DFT results

formula & symmetry & system & method & remark & result & experimental value \\
\hline
ordered In$_{0.5}$Ga$_{0.25}$Al$_{0.25}$N & I$\bar{4}$ & neutral In antisite on the Al site, +1.5% biaxial (001) strain, 32-atom supercell, elemental reference states & PBE+D3 & doubtful: it includes the strain energy of another functional's geometry & E$_{f}$ 3.67 eV & - \\
α-quartz GeO2 & P3121 & (0001) surface, 7.5 Å film & HSE06@PBE & - & calculated energy gap 4.80 eV & bulk GeO2 (hexagonal, quartz type, P3121): band gap 6.6 eV \\
Na2TaNbO6 & P4/m & - & mBJ & doubtful & electron effective mass m* 0.58 mₑ & - \\
Ge$_{3}$C & R3m & neutral vacancy on the Ge sublattice (next to 1 C), 28-atom supercell & r2SCAN meta-GGA & - & mean density of states in a window of roughly ±0.4 eV centred on E$_{F}$ 0.144 states/eV per atom & - \\
Al2GeSiO7 & Cm & (010) surface, 11.8 Å film & r2SCAN meta-GGA & - & specific surface energy 1.89 J/m^2 & - \\
platinum (Pt) & Fm$\bar{3}$m & - & MEAM (force field) & - & G$_{H}$ 66.23 GPa; polycrystalline Young's modulus (Hill) 184.6 GPa; elastic constant C$_{11}$ 358.6 GPa; elastic constant C$_{12}$ 254.6 GPa; elastic constant C$_{44}$ 77.83 GPa & shear modulus 61 GPa (fcc), Young's modulus 173 GPa (fcc), C11 347 GPa (fcc), C12 245.8 GPa (single crystal, 300 K, inelastic X-ray scattering), C44 76.5 GPa (fcc) \\
ordered W$_{0.25}$Mo$_{0.75}$S$_{1.25}$Se$_{0.75}$ & Cm & Sb incorporated on the Mo sublattice (site 1 of 3), site fraction 1/6 & DFT (PBE) & - & total magnetic moment per cell 0.999 μ_B; largest local magnetic moment (spin contribution) 0.303 μ_B & - \\
sodium iron arsenide (NaFeAs) & P4/nmm & Hf incorporated on the Na sublattice, site fraction 1/8 & DFT (PBE) & - & mean density of states in a window of roughly ±0.4 eV centred on E$_{F}$ 0.675 states/eV per atom; total magnetic moment per cell 0.000 μ_B; largest local magnetic moment (spin contribution) 1.918 μ_B & - \\
InGaAlP$_{3}$ & P3m1 & (11$\bar{2}$0) surface plane, film 7.9 angstroms in thickness & MS2 & - & valence band maximum below the vacuum level 5.70 eV & - \\
CaPbI$_{4}$ & P2/m & - & PBEsol+D3(BJ) & - & atomic volume 36.6 Å³/atom & - \\
WSeTe & - & neutral Se antisite on the Te site in a sheet, +1.2% in-plane biaxial strain, 36-atom supercell & r²SCAN+rVV10 & doubtful & E$_{vac}$ − E$_{CBM}$ 4.12 eV & - \\
barium yttrium niobate (Ba$_{2}$YNbO$_{6}$) & Fm$\bar{3}$m & (110) surface plane, film 9.0 angstroms in thickness & r²SCAN+rVV10 & - & calculated energy gap 2.62 eV & bulk Ba2YNbO6 (Fm-3m): band gap 3.8 eV (powder, diffuse reflectance) \\
ordered SnS$_{1.5}$Te$_{0.5}$ & Ima2 & Sb incorporated on the Sn sublattice (next to 4 S and 2 Te), site fraction 1/8 & revTPSS & doubtful & total magnetic moment per cell 0.041 μ_B; largest local magnetic moment (spin contribution) 0.010 μ_B & - \\
tin antimonide (SnSb) & - & (100) surface slab, about 15 Å thick, with silicon in place of the outermost tin & DFT (PBE) & doubtful & mean density of states in a window of roughly ±0.2 eV centred on E$_{F}$ 0.384 states/eV per atom & - \\
Sn2Pt2S7Se & Cm & - & r²SCAN+D3(BJ) & - & ΔH$_{f}$ -0.55 eV per atom & - \\
ordered SrHf$_{0.5}$Ti$_{0.5}$O$_{3}$ & I4/m & - & LDA+U & - & electron effective mass m* 0.75 mₑ & - \\